At the LAK level, CuAl2-type iron digermanide shows a volume of 15.2 Å³ per atom.

According to r²SCAN+D4, ammonium chloride (P-43m, no. 215) has a volume of 9.2 Å³ per atom.

At the RPBE level, Mo5Ge3 (P63/mcm) shows a volume of 15.7 Å³ per atom.

According to BEEF-vdW, AlB2-type lutetium diboride (P6/mmm, no. 191) has a volume of 11.2 Å³ per atom. When it is measured, the volume is 11.26 Å³/atom (diffraction).

According to r2SCAN meta-GGA, Co2FeSi (Fm-3m) has a volume of 11.0 Å³ per atom.

At the HSEsol level, tungsten tetraboride (P63/mmc, no. 194) shows a volume of 8.1 Å³ per atom.

At the B3LYP level, bcc Fe (Im-3m) shows a volume of 12.5 Å³ per atom. When it is measured, the volume is 11.77 Å³/atom (300 K, diffraction).

At the B3LYP level, C15 Rh2La (Fd-3m, no. 227) shows a volume of 19.5 Å³ per atom. Experimentally, it has a volume of 18.63 Å³/atom (diffraction).

According to optB86b-vdW, InSb2Se4Br (C2/m) has a volume of 27.6 Å³ per atom. Measurements on InSb2Se4Br (C2/m) find a volume of 27.35 Å³/atom (293 K, diffraction).

At the r²SCAN+D4 level, C14 Mn2Hf (P63/mmc, no. 194) shows a volume of 15.7 Å³ per atom. Measurements on Mn2Hf (P63/mmc) find a volume of 14.79 Å³/atom (diffraction).

At the DFT-LDA level, potassium lead chloride (P21/c, no. 14) shows a volume of 25.2 Å³ per atom. Experimentally, it has a volume of 27.44 Å³/atom (diffraction).

At the vdW-DF3-opt2 level, Sn2Rh (I4/mcm, no. 140) shows a volume of 19.9 Å³ per atom. In the lab, Sn2Rh (I4/mcm) shows a volume of 19.37 Å³/atom (diffraction).

At the revPBE+D3 level, Cs3Sb2I9 (P-3m1) shows a volume of 45.8 Å³ per atom. In experiments on Cs3Sb2I9 (P-3m1), the volume is 46.04 Å³/atom (diffraction).

According to r2SCAN meta-GGA, rocksalt neodymium nitride has a volume of 17.2 Å³ per atom. In experiments on it, the volume is 17.08 Å³/atom (diffraction).

According to AM05, lithium metagermanate (Cmc21, no. 36) has a volume of 10.8 Å³ per atom. Measurements on it find a volume of 10.66 Å³/atom (diffraction).

At the vdW-DF2 level, gamma-Ag2WO4 (Fd-3m) shows a volume of 16.1 Å³ per atom.